First-principles data

Formula; Symmetry; Theory; Remark; Result; experiment
zircon-type ZrSiO4; -; r²SCAN; with a line 80% as strong at 349 cm⁻¹; dominant Raman peak position (shifts > 50 cm⁻¹) 1024 cm-1; -
BaP2Zn2; No. 164; r²SCAN; with a line 78% as strong at 137 cm⁻¹; dominant Raman peak position (shifts > 50 cm⁻¹) 78 cm-1; -
ordered CdSe1.5S0.5; No. 4; r2SCAN+rVV10; -; "dominant Raman peak position (shifts > 50 cm⁻¹) 277 cm-1; absolute Raman efficiency of the dominant line at wavenumbers greater than 50 cm⁻¹ 3096.2 10⁻⁹ per cm and steradian; Raman efficiency summed over all non-longitudinal modes above 50 cm⁻¹ 9288.8 10⁻⁹ per cm and steradian; strongest-peak-to-total Raman area ratio A_peak/A_total 33 %; highest Γ-point phonon frequency without LO–TO splitting 380 cm-1"; -
Ba3Li2O16P4Zr; No. 147; r²SCAN; with a line 86% as strong at 988 cm⁻¹; dominant Raman peak position (shifts > 50 cm⁻¹) 59 cm-1; -
SrAlGeO3(BO3); R-3; r²SCAN; with a line 75% as strong at 680 cm⁻¹; dominant Raman peak position (shifts > 50 cm⁻¹) 436 cm-1; -
Cu3ScGa2O6; P63/mcm; r2SCAN+U; with a line 96% as strong at 377 cm⁻¹; dominant Raman peak position (shifts > 50 cm⁻¹) 526 cm-1; -
wurtzite silicon carbide; -; r2SCAN+rVV10; -; "dominant Raman peak position (shifts > 50 cm⁻¹) 776 cm-1; absolute Raman efficiency of the dominant line at wavenumbers greater than 50 cm⁻¹ 73.2 10⁻⁹ per cm and steradian; Raman efficiency summed over all non-longitudinal modes above 50 cm⁻¹ 147.7 10⁻⁹ per cm and steradian; strongest-peak-to-total Raman area ratio A_peak/A_total 50 %; highest Γ-point phonon frequency without LO–TO splitting 848 cm-1"; SiC (3-layer polytype, F-43m): highest zone-centre phonon = 795 cm⁻¹ (Raman)